| Compound | Symmetry | System | Functional | Remark | Result | measured |
|---|---|---|---|---|---|---|
| orthorhombic LiInOTe | Pmm2 | -1.6% isotropic strain within the (001) plane | r²SCAN | - | D(E) averaged from about 0.2 eV below to about 0.2 eV above EF 0.205 states/eV per atom; mean magnitude of the group velocity on the Fermi surface 4.986 10⁵ m/s | - |
| monoclinic bismuth telluride iodide (BiTeI) | P2_1/c | using the AuTeI cell parameters | PBE+D3(BJ) | - | theoretical Eg 0.24 eV | unstrained BiTeI (P3m1): optical gap 0.39 eV (295 K, absorption) |
| trigonal W2NbCrN4 | P3m1 | -2% isotropic strain within the (0001) plane | r²SCAN | - | volume 9.5 Å3/atom | - |
| CsMgF3 | Pm-3m | - | GGA-PBEsol | - | theoretical Eg 6.87 eV | - |
| monoclinic FeTi2S2Se2 | C2/m | - | RPBE | - | D(E) averaged from about 0.2 eV below to about 0.2 eV above EF 0.558 states/eV per atom | - |
| SbNbO4 | Pnna | - | GGA-PBE | - | ρ_calc 5.434 g/cm3; mean nearest-neighbour distance 1.936 angstrom; lattice constant a 5.657 angstrom; cell length b 11.95 angstrom; lattice parameter c 5.041 angstrom; ⟨dNN⟩ (Sb site, 4-fold coordination) 2.140 angstrom | SbNbO4 (stibiocolumbite, Pna21): density 5.68 g/cm³ (calculated from unit cell, X-ray) |
| orthorhombic copper indium sulfide (CuInS2) | Pmn2_1 | - | GGA-PBE | - | ρ_calc 4.576 g/cm3; mean nearest-neighbour distance 2.365 angstrom; lattice constant a 3.982 angstrom; cell length b 7.947 angstrom; lattice parameter c 5.561 angstrom; ⟨dNN⟩ (In site, 4-fold coordination) 2.540 angstrom | CuInS2 (roquesite, I-42d): density 4.8 g/cm³ (calculated from X-ray cell) |
| rhombohedral sodium ferrite (NaFeO2) | R-3m | spin-polarized, FM | rev-vdW-DF2 | - | largest local spin magnetic moment μ_spin 0.928 μB | NaFeO2 (β, Pna21): ordered moment 4.2 μB (for Fe, 290 K) |
| hexagonal TaWN2 | P-6m2 | using the TaNbN2 cell parameters | GGA-PBE | - | D(E) averaged from about 0.2 eV below to about 0.2 eV above EF 0.452 states/eV per atom; mean magnitude of the group velocity on the Fermi surface 5.158 10⁵ m/s | - |
| monoclinic TiVO4 | P2 | - | PET-OMat-S (machine-learned potential) | without LO-TO splitting | ω_max(Γ) 959 1/cm | - |
| orthorhombic TiNiSi | Pnma | - | CHGNet 0.3.0 (machine-learned potential) | - | volume 13.3 Å3/atom | volume 13.19 Å³/atom (diffraction) |
| orthorhombic Cu2NiSn | Amm2 | +1% isotropic strain within the (001) plane | GGA-PBEsol | - | longest Sn–X distance (X = first-shell neighbor) 2.744 angstrom; lattice strain Δd/d0 of the (001) planes -1.092 % | - |